First-principles data

[r2SCAN, against HSE06's band edges] Ag2CuAsO4 (P1), Mo on Ag's site: photon energy ħω_max at the maximum of the defect emission band = 0.00 eV, classical barrier for nonradiative carrier capture = 0.01 eV
[r²SCAN] BiCd2O2(AsO4) (Cmc21): crystallographic density D_x = 7.09 g cm⁻³, signed distance to the hull of all other phases (positive above) = -26 meV per atom, E_coh = 3.84 eV/atom
[r2SCAN+rVV10] Ti6C5 (C2/m, monoclinic): ΔE_f = -1.01 eV/atom
[G₀W₀@r2SCAN] Sr2RhTaO6 (I4/m): theoretical E_g,dir − E_g (G0W0, no excitonic effects) = 0.01 eV
[a search for surface states (r2SCAN)] BeCdGe2P4 (I-4, tetragonal): theoretical extent of unoccupied surface states into the band gap = 0.00 eV, theoretical energy by which filled surface states extend into the bandgap = 0.05 eV, theoretical part of the energy gap E_g taken up by surface states = 0.05 eV
[r2SCAN+rVV10] Zn4Te3Se (I-42m, tetragonal): crystallographic density D_x = 5.63 g cm⁻³, signed distance to the hull of all other phases (positive above) = 12 meV per atom, E_coh = 2.70 eV/atom
[HSE] InSiO3 (P-31m, trigonal): V/N = 13.3 Å^3/atom
[r2SCAN+rVV10] Sc4SeS2 (Cmcm, orthorhombic): B_0 = 96 GPa
[r2SCAN+rVV10] Bi8Ge7NbTe20 (Cm): monolayer ionization potential = 4.35 eV, vacuum-level shift from one side of a freestanding layer to the other = 0.01 eV, theoretical band gap increase from bulk to freestanding monolayer = 0.07 eV, isolated-layer net areal moment density m/A = 4.7 μB per nm², energy cost of exfoliation per unit area (ΔE_exf) = 19.5 meV/Å²
[r²SCAN] SmCu2Al (Pnma, orthorhombic) (remark: 4f moments left out): magnetic moment = 0.00 μB per atom
[r²SCAN] Ca2BeN2 (P2_1/c, monoclinic): V/N = 14.2 Å^3/atom
[BEEF-vdW] Mg2Ag3Ga (P2/m, monoclinic): crystallographic density D_x = 6.50 g cm⁻³, signed distance to the hull of all other phases (positive above) = 12 meV per atom, N(E_F) = 0.28 per eV per atom
[r2SCAN+rVV10] Ag3TeS (P21/c): B_0 = 46 GPa
[r²SCAN] Y3ZrO (Pm-3m, cubic): maximum magnetic moment on an individual atom = 1.22 μ_B, net magnetization = 0.00 T, Fermi-level spin polarization magnitude = 0.00 %, energy of the lowest non-ferromagnetic order relative to the ferromagnetic state = -121 meV per magnetic atom
[r²SCAN] U2Fe2Sn (P4/mbm, tetragonal): crystallographic density D_x = 12.31 g cm⁻³, signed distance to the hull of all other phases (positive above) = 94 meV per atom, E_coh = 4.71 eV/atom
[GGA-PBEsol] AlTi4N3 MAX phase: V/N = 11.1 Å^3/atom; vs experiment: volume 11.33 Å³/atom (diffraction)